Computed values

compound	space group	system	functional	MLIP-BTE fraction of phonon thermal conductivity arising from intermode tunneling at room temperature [%]	Γ_4ph/Γ_total of heat-carrying modes (300 K, BTE, ML potential) [%]	phonon mean free path at which the normalized cumulative κL reaches 0.5 (BTE with an MLFF, T = 300 K) [nm]	κph(300 K) along a from Boltzmann transport with a machine-learned force field [W/mK]	κ_lat along the b axis at room temperature from the phonon Boltzmann equation with a machine-learned potential [W/mK]	lattice contribution to the c-axis thermal conductivity at room temperature from Boltzmann transport theory with a machine learning potential (MLP) [W/mK]	experiment
YVO4 (yttrium vanadate)	I4_1/amd	temperature: 300	Boltzmann equation in PET-MAD, on a structure that the potential relaxed and DFT didn't	4.65	8.9	23.3	7.46	7.46	13.28	thermal conductivity = 8.9 W/(m K) (in the basal plane, 295 K, quasi-one-dimensional flash method), thermal conductivity = 12.1 W/(m K) (along c, 295 K, quasi-one-dimensional flash method)
HoTaO3	Ima2	temperature: 300	Boltzmann equation in PET-OMat, on a structure that the potential relaxed and DFT didn't	2.11	4.5	39.4	23.28	5.27	19.80	-
ZnAl2SiAs4	P-42m	temperature: 300	Boltzmann equation in PET-MAD, on a structure that the potential relaxed and DFT didn't	0.29	13.0	245.7	36.21	36.21	38.07	-
KNbO2	P-6m2	temperature: 300	Boltzmann equation in PET-MAD, on a structure that the potential relaxed and DFT didn't	0.28	10.8	37.8	39.99	39.99	12.43	-
Mg3ZnVO5	R3m	temperature: 300	Boltzmann equation in PET-OMat, on a structure that the potential relaxed and DFT didn't	8.51	11.1	7.3	8.78	8.78	3.82	-
LiBe2GaTe4	I-42m	temperature: 300	Boltzmann equation in PET-MAD, on a structure that the potential relaxed and DFT didn't	0.54	9.5	152.3	14.09	14.09	15.94	-
KNi2CoO6	Cmcm	temperature: 300	Boltzmann equation in PET-MAD, on a structure that the potential relaxed and DFT didn't	2.19	6.6	36.6	44.00	48.84	2.51	-
Cs8Pb7GeO12	R3	temperature: 300	Boltzmann equation in PET-MAD, on a structure that the potential relaxed and DFT didn't	27.68	9.9	24.1	0.73	0.73	0.72	-